Calculations on Pr2Co13B4 (P-6m2) with PBE yield a volume of 11.5 Å3/atom.
With HSE06+D3, we obtain for spinel ZnY2Se4 a formation energy of -1.76 eV atom⁻¹.
With r²SCAN+D3, we obtain for tetragonal lanthanum vanadate a magnetization M of 0.00 μB/atom.
With r2SCAN, we obtain for monoclinic Fe3TlK2O6 (C2/m) a largest local moment of 3.92 Bohr magnetons, a magnetization of 0.00 T and an E(lowest non-FM order) − E(FM) of -38 meV per magnetic atom.
With r²SCAN+rVV10, we obtain for tetragonal La2CaSe4 (P4/mmm) a magnetization M of 0.00 μB/atom.
Calculations on triclinic NbSe2Cl2 (P-1) with PBE yield a volumetric mass density of 3.84 g/cm3, an E_compound − E_competing phases of 12 meV atom⁻¹ and an atomisation energy per atom of 3.99 eV atom⁻¹.
With r²SCAN+U, we obtain for orthorhombic WMnTbO6 (Pna2_1) a volume of 11.6 Å3/atom.
With r2SCAN, we obtain for LiCr4MoS8 (P2/m) a volume of 17.3 Å3/atom.
In experiments on BaWO4 (tetragonal, I41/a), the density is 6.35 g/cm³. With PBE, we obtain for BaWO4 (I-42m) a volumetric mass density of 5.50 g/cm3, an E_compound − E_competing phases of 56 meV atom⁻¹ and an atomisation energy per atom of 6.42 eV atom⁻¹.
In the lab, CrO2 (P42/mnm) shows a saturation moment per atom of 0.677 μB. Calculations on tetragonal chromium dioxide (I4_1/amd) with r²SCAN+U yield a magnetization M of 0.67 μB/atom.
Calculations on rhombohedral Nb7ScO12 (R3) with r2SCAN yield a volume of 13.7 Å3/atom.
With r2SCAN, we obtain for rhombohedral Sn3Ce2As5 (R-3m) (remark: the magnetic order is undecided) a magnetization M of 0.19 μB/atom.
Calculations on NaMnIO6 (P312) with r2SCAN yield a magnetization M of 0.00 μB/atom.
With r2SCAN, we obtain for cubic TlB6 (Pm-3m) a volumetric mass density of 5.86 g/cm3, an E_compound − E_competing phases of 246 meV atom⁻¹, an atomisation energy per atom of 5.36 eV atom⁻¹ and a N(E_F) of 0.41 per eV per atom.
Calculations on tetragonal LiF3 (I-4m2) with PBE yield a volumetric mass density of 2.17 g/cm3, an E_compound − E_competing phases of 78 meV atom⁻¹ and an atomisation energy per atom of 2.67 eV atom⁻¹.
Experimentally, MnTe (F-43m) has a Young's modulus of 34 GPa (film, nanoindentation on the). Calculations on MnTe (F-43m) with r²SCAN+rVV10 yield a shear modulus of 12 GPa and an E of 32 GPa.
With r2SCAN, we obtain for tetragonal LuLa4S4Cl (I4/m) a formation energy of -2.19 eV atom⁻¹.
With r2SCAN, we obtain for LaGdAu (Amm2) a volumetric mass density of 9.31 g/cm3, an E_compound − E_competing phases of 30 meV atom⁻¹, an atomisation energy per atom of 4.38 eV atom⁻¹ and a N(E_F) of 0.94 per eV per atom.
Calculations on Gd3V2B10 (P6/mmm) with PBE yield a volumetric mass density of 7.34 g/cm3, an atomisation energy per atom of 6.22 eV atom⁻¹ and a N(E_F) of 0.22 per eV per atom.
Calculations on tetragonal Sr2CuO5C (P-42_1m) with r2SCAN yield a volume of 12.7 Å3/atom.
Calculations on trigonal YSrNaI6 (P-31c) with PBE yield a volumetric mass density of 3.94 g/cm3, an E_compound − E_competing phases of 20 meV atom⁻¹ and an atomisation energy per atom of 3.12 eV atom⁻¹.
Calculations on cubic InNaK2F6 (Fm-3m) with HSE06 yield a formation energy of -2.84 eV atom⁻¹.
With r2SCAN, we obtain for tetragonal lithium niobate (I4mm) a magnetization M of 0.00 μB/atom.
With r2SCAN, we obtain for monoclinic Co2Np3Si4 (C2/m) a volume of 17.9 Å3/atom.
With PBE, we obtain for tetragonal SnMg2Te4 (I-4) a magnetization M of 0.00 μB/atom.
Calculations on RbMn3O6 (Cmcm) with r2SCAN yield a volumetric mass density of 3.93 g/cm3, an E_compound − E_competing phases of -11 meV atom⁻¹ and an atomisation energy per atom of 4.83 eV atom⁻¹.
Calculations on tetragonal Fe3Ba3O7 (P4/mmm) with r²SCAN+U yield a volumetric mass density of 5.98 g/cm3.
With r²SCAN+rVV10, we obtain for rhombohedral CdTl2O2 (R-3m) a volumetric mass density of 9.91 g/cm3, an E_compound − E_competing phases of 9 meV atom⁻¹ and an atomisation energy per atom of 3.25 eV atom⁻¹.
With PBE, we obtain for cubic VNbF6 (Fm-3m) a magnetization M of 0.00 μB/atom.
Calculations on rhombohedral Ni6As (R-3) with PBE yield a volume of 11.2 Å3/atom.
When NaOH (Cmcm) is measured, the density is 2.03 g/cm³ and the cohesive energy is 999.75 kJ/mol (enthalpy of atomisation at 298.15 K). With r²SCAN+rVV10, we obtain for NaOH (Amm2) a volumetric mass density of 2.37 g/cm3 and an atomisation energy per atom of 3.54 eV atom⁻¹.
Calculations on pyrochlore lanthanum cerate with r2SCAN yield a magnetization M of 0.00 μB/atom.